1. Na3Cu5O4 (space group Cm, no. 8): DFT (PBEsol) ρ_calc 4.575 g/cc, average nearest-neighbor distance 1.939 Å, lattice constant a 5.720 Å, b-axis lattice constant 6.030 Å, length of lattice vector c 9.523 Å, cell angle beta (conventional cell) 95.14 deg
2. Ba4Y2ScGaSe10 (space group Cm, no. 8): DFT (r2SCAN) hole effective mass (harmonic mean over directions) 0.509 mₑ
3. Ca2BiTaO6 (space group I4/m), at 2 GPa: DFT (LDA) lattice constant a 5.666 Å, length of lattice vector c 8.319 Å, ρ_calc 7.039 g/cc, average nearest-neighbor distance 2.082 Å, shortest O–neighbor distance in the first coordination shell 1.944 Å, longest O–X distance (X = first-shell neighbor) 1.969 Å
4. SrAgSCl (space group P4/nmm, no. 129): LAK hole effective mass (harmonic mean over directions) 1.149 mₑ
5. TiTaWVC2 (space group Pm), +2.25% uniaxial strain along [100]: DFT (PBE) atomic volume 13 Å3/atom
6. CuScO2 (space group P63/mmc), on the lattice of CuInO2: DFT (PBEsol) conduction-band effective mass 1.08 mₑ
7. anatase (titanium dioxide), ε_biax = +3% in the (001) plane: GFN1-xTB (tight binding) atomic volume 10 Å3/atom [lab value: unstrained TiO2 (I41/amd): volume 11.36 Å³/atom (diffraction)]
8. zinc-blende BP (space group F-43m): GFN1-xTB (tight binding) atomic volume 12 Å3/atom [lab value: volume 11.77 Å³/atom (diffraction)]
9. BiSbAs2O10 (space group P-1, no. 2), ε_biax = -2% in the (100) plane: MACE-MPA-0 (machine-learned potential) atomic volume 14 Å3/atom
10. Ni3Pd (space group Fm-3m): SevenNet-l3i5 (machine-learned potential) atomic volume 12 Å3/atom
11. ordered Hf0.4Ti0.6N (space group R-3m, no. 166), ε_biax = +1% in the (0001) plane: DFT (PBE) lattice constant a 3.130 Å, length of lattice vector c 37.44 Å, ρ_calc 8.947 g/cc, average nearest-neighbor distance 2.187 Å, shortest Ti–neighbor distance in the first coordination shell 2.157 Å, longest Ti–X distance (X = first-shell neighbor) 2.187 Å
12. h-BN (space group P63/mmc), +2% uniaxial strain along [1-100]: vdW-DF-cx (remark: doubtful) hole effective mass (harmonic mean over directions) 0.929 mₑ
13. ordered Rb0.8Li0.2F (space group R-3m, no. 166): SevenNet-0 (machine-learned potential) E_form -2.6 eV per atom
14. ordered IrPtGe0.5Si0.5 (space group P3m1, no. 156): PET-OMat-S (machine-learned potential) frequency of the lowest Γ-point optical mode (negative values denote imaginary frequencies) 85.22 cm⁻¹
15. tetragonal indium monotelluride (space group I4/mcm, no. 140): DFT (PBEsol) elastic stiffness coefficient c44 18.05 GPa, Poisson's ratio (Voigt–Reuss–Hill average) 0.234, longitudinal wave velocity of the polycrystalline aggregate 2.711 km s⁻¹, S-wave velocity of the polycrystalline material 1.598 km s⁻¹, elastic-constant Debye temperature T_D 168.8 K [lab value: Debye temperature 169 K (single crystal, calorimetric, T^3 term of the specific heat)]
16. AlB5N3As3 (space group C2, no. 5): PET-OMat-S+D3(BJ) (machine-learned potential) VRH shear modulus G 32.87 GPa, Young's modulus E in the Hill approximation 80.87 GPa, Poisson's ratio (Voigt–Reuss–Hill average) 0.230
17. InAlO3 (space group I4/mcm, no. 140): DFT (PBEsol) (remark: doubtful) hole effective mass (harmonic mean over directions) 2.318 mₑ
18. ordered Y3Sc0.5Al0.5N4 (space group C2/m, no. 12): PET-MAD-S 1.6+D3(BJ) (machine-learned potential) E_form -1.9 eV per atom
19. Ni2In3 (space group P-3m1, no. 164), P = 9 GPa: DFT (PBEsol) lattice constant a 4.253 Å, length of lattice vector c 5.168 Å, ρ_calc 9.476 g/cc, average nearest-neighbor distance 2.566 Å, shortest Ni–neighbor distance in the first coordination shell 2.563 Å, longest Ni–X distance (X = first-shell neighbor) 2.863 Å [lab value: Ni2In3 (δ', D5_13, P-3m1) at ambient pressure: a = 4.387, c = 5.295 Å]
20. cubic SrTiO3 (space group Pm-3m), +1% biaxial strain in the (001) plane: DFT (PBE) frequency of the lowest Γ-point optical mode (negative values denote imaginary frequencies) -185.6 cm⁻¹, orientationally averaged electronic relative permittivity ε_r,∞ 6.386 [lab value: unstrained SrTiO3 (Pm-3m): electronic permittivity 6.1 (refractive index squared)]
21. CsCaMnO3 (space group Cmce): PBE+U magnetization M 0.7 Bohr magnetons per atom
22. AuPd4 (space group R-3m): DFT (PBEsol) DOS near E_F (about ±0.2 eV) 1.678 states/eV per atom
23. hafnium silicate (space group Cmmm, no. 65), P = 3 GPa: DFT (PBEsol) frequency of the lowest Γ-point optical mode (negative values denote imaginary frequencies) 131.8 cm⁻¹, orientationally averaged electronic relative permittivity ε_r,∞ 4.307 [lab value: HfSiO4 (phase not stated) at ambient pressure: electronic permittivity 3.8]
24. aluminum arsenate (space group P3121, no. 152), ε_biax = +2% in the (0001) plane: PBE+D3(BJ) calculated minimum vertical band gap 3.788 eV
25. TiCoNiSi6 (space group I4mm), +4.5% uniaxial strain along [100], other dimensions held: DFT (PBE) (remark: doubtful: the k-mesh, or the interpolation on it, may be too coarse) DOS near E_F (about ±0.2 eV) 0.363 states/eV per atom
26. SiGe (space group P3m1), -1.5% uniaxial strain along [1-100], other dimensions held: PBEsol0 calculated band gap E_g 1.6 eV [lab value: Si0.5Ge0.5 (alloy, amorphous): optical gap 1.45 eV (film, hydrogenated a-Si,Ge:H, about 50 at.% Ge, glow discharge, Tauc plot)]
27. In2AlAs3 (space group P3m1, no. 156): DFT (PBE) lattice constant a 4.259 Å, length of lattice vector c 10.45 Å, ρ_calc 4.870 g/cc, average nearest-neighbor distance 2.571 Å
28. YCl3, sheet: DFT (PBEsol) average in-plane Young's modulus of the sheet 10.38 N/m
29. In3Ga2N3As2 (space group Imm2, no. 44): DFT (PBE) DOS near E_F (about ±0.2 eV) 0.126 states/eV per atom
30. hexagonal yttrium orthoaluminate (space group P63/mmc, no. 194): DFT (PBE) (remark: doubtful) energy difference ΔE with respect to the Pm-3m phase -57.36 meV/atom
31. SnPtS2Se2 (space group P-3m1): DFT (PBE) DOS near E_F (about ±0.2 eV) 0.118 states/eV per atom
32. potassium hexabromoselenate (space group Fm-3m, no. 225), uniaxial strain ∥ [110]: +1%: MACE-MPA-0+D3(BJ) (machine-learned potential) atomic volume 32 Å3/atom [lab value: unstrained K2SeBr6 (Fm-3m): volume 30.91 Å³/atom (diffraction)]